{"formula": "ordered In0.5Ga0.5Bi", "sg": "No. 38", "xc": "MACE-MPA-0 (machine-learned potential)", "average volume per atom [Å³/atom]": 36}
{"formula": "CdTiSO6", "sg": "P-31c", "xc": "DD-RSH-CAM", "calculated electronic band gap [eV]": 5.1}
{"formula": "CoPdAu2In intermetallic", "sg": "No. 156", "xc": "LDA", "electronic DOS in a window of about ±0.4 eV centered on the Fermi energy [states/eV per atom]": 1.026, "maximum site-projected spin moment [Bohr magnetons]": 1.688}
{"formula": "K2In intermetallic", "sg": "No. 191", "xc": "WC", "average volume per atom [Å³/atom]": 39}
{"formula": "Li3PO4", "sg": "No. 215", "xc": "MS0", "median energy of optical transitions [eV]": 13.93}
{"formula": "LaClAt2", "sg": "R3m", "case": "+3% biaxial strain in the (0001) plane, other dimensions held", "xc": "rev-vdW-DF2", "calculated smallest direct gap [eV]": 1.744}
{"formula": "Ag2CuSiSe4", "sg": "No. 121", "xc": "TPSS", "remark": "doubtful: it includes the strain energy of another functional's geometry", "formation energy per atom [eV atom⁻¹]": -0.2}
{"formula": "Hg2Zn3Se4Te", "sg": "R3m", "xc": "LDA", "remark": "doubtful: it includes the strain energy of another functional's geometry", "formation energy per atom [eV atom⁻¹]": -0.3}
{"formula": "Hf3VCo4 intermetallic", "sg": "No. 123", "case": "(001) plane strained biaxially by -2%", "xc": "PBEsol", "electronic DOS in a window of about ±0.2 eV centered on the Fermi energy [states/eV per atom]": 1.135, "spin polarization near the Fermi level [%]": 8.16, "maximum site-projected spin moment [Bohr magnetons]": 0.854, "strain energy [meV/atom]": 0.562, "⟨σ∥⟩ (tension positive) [GPa]": -0.337}
{"formula": "Pb4ZnSe3Te2", "sg": "R-3m", "xc": "HSE06", "average volume per atom [Å³/atom]": 29}
{"formula": "titanium niobium antimonide TiNbSb", "sg": "No. 129", "xc": "r2SCAN", "formation energy per atom [eV atom⁻¹]": -0.4}
{"formula": "SrCuO6I", "sg": "No. 163", "case": "(0001) plane strained biaxially by -3%", "xc": "PBEsol", "remark": "doubtful: the average over energy may be far from the value at the Fermi level itself, and can even change the other way", "electronic DOS in a window of about ±0.4 eV centered on the Fermi energy [states/eV per atom]": 0.559}
{"formula": "Na2CdSnSSe3", "sg": "Cm", "xc": "HSE06", "formation energy per atom [eV atom⁻¹]": -0.8}
{"formula": "SnReS2Se2", "sg": "No. 164", "xc": "LDA", "electronic DOS in a window of about ±0.2 eV centered on the Fermi energy [states/eV per atom]": 0.641, "spin polarization near the Fermi level [%]": 41.04, "maximum site-projected spin moment [Bohr magnetons]": 0.664}
{"formula": "Na2ThAs2", "sg": "P-3m1", "xc": "PBEsol", "bulk elastic modulus [GPa]": 45}
{"formula": "C4H9PO4Se", "sg": "Pc", "xc": "rVV10", "directional harmonic mean hole mass ⟨1/mh*⟩⁻¹ [m0]": 1.436}
{"formula": "α-GeSe", "sg": "No. 62", "case": "+1.5% strain along the [010] axis, no transverse cell relaxation", "xc": "HSE06", "calculated smallest direct gap [eV]": 1.563, "measured": "unstrained GeSe (Pnma): smallest direct gap = 1.15 eV (single crystal, room-temperature absorption)"}
{"formula": "RbK7O4", "sg": "Imm2", "xc": "MACE-MPA-0 (machine-learned potential)", "lowest optical-branch frequency at the BZ center (negative for an imaginary mode) [cm^-1]": 14.00}
{"formula": "monoclinic Ba2BiTaO6", "xc": "CAM-B3LYP", "calculated smallest direct gap [eV]": 6.510, "measured": "Ba2BiTaO6 (R-3): band gap = 3.2 eV (film, 40 nm, optical absorption)"}
{"formula": "C16H10ZnN4O2", "sg": "No. 2", "case": "P = 4 GPa", "xc": "PBE0", "calculated electronic band gap [eV]": 3.9}
{"formula": "ThSF2", "sg": "No. 59", "xc": "HSE06", "calculated smallest direct gap [eV]": 4.111, "directional harmonic mean hole mass ⟨1/mh*⟩⁻¹ [m0]": 0.577}
{"formula": "cubic CaSiO3 perovskite", "case": "P = 6 GPa", "xc": "r2SCAN", "average volume per atom [Å³/atom]": 9, "measured": "CaSiO3 (P-1) at ambient pressure: volume = 13.26 Å³/atom (diffraction)"}
{"formula": "PbSrInSbO6", "sg": "No. 216", "case": "using the PbSrBiSbO6 cell parameters", "xc": "HSE06", "calculated smallest direct gap [eV]": 1.877}
{"formula": "In4GeP2Te", "sg": "No. 121", "xc": "B1WC", "calculated electronic band gap [eV]": 0.6}
{"formula": "calcium platinum antimonide CaPtSb2", "sg": "No. 129", "xc": "SevenNet-0 (machine-learned potential)", "lowest optical-branch frequency at the BZ center (negative for an imaginary mode) [cm^-1]": -67.69}
{"formula": "Mn2RhSe4", "sg": "C2/m", "case": "spins 120° spiral", "xc": "vdW-DF-cx", "net magnetization [μB per atom]": 0.0}
{"formula": "KSrCO3F", "sg": "P-6m2", "xc": "B3LYP", "calculated electronic band gap [eV]": 6.2, "measured": "optical gap = 6.36 eV (single crystal, UV transmission cut-off wavelength)"}
{"formula": "GdOH", "sg": "No. 166", "case": "(0001)-plane biaxial strain: +3%, cell clamped out of plane", "xc": "PBEsol", "directional harmonic mean hole mass ⟨1/mh*⟩⁻¹ [m0]": 0.779, "maximum site-projected spin moment [Bohr magnetons]": 6.779, "strain energy [meV/atom]": 18.93, "⟨σ∥⟩ (tension positive) [GPa]": 7.593}
{"formula": "Hg3S2Te", "sg": "No. 9", "case": "P1 atomic arrangement", "xc": "Stillinger-Weber (force field)", "bulk elastic modulus [GPa]": 57}
{"formula": "Al2SeSCl2", "sg": "No. 6", "case": "+1.2% uniaxial deformation along [010]", "xc": "LDA", "remark": "doubtful", "directional harmonic mean hole mass ⟨1/mh*⟩⁻¹ [m0]": 1.321}
{"formula": "MgZrZn intermetallic", "sg": "No. 129", "xc": "LDA", "formation energy per atom [eV atom⁻¹]": -0.1}
{"formula": "VSeTe", "sg": "No. 164", "xc": "rev-vdW-DF2", "electronic DOS in a window of about ±0.4 eV centered on the Fermi energy [states/eV per atom]": 0.656, "spin polarization near the Fermi level [%]": -18.16, "maximum site-projected spin moment [Bohr magnetons]": 0.839}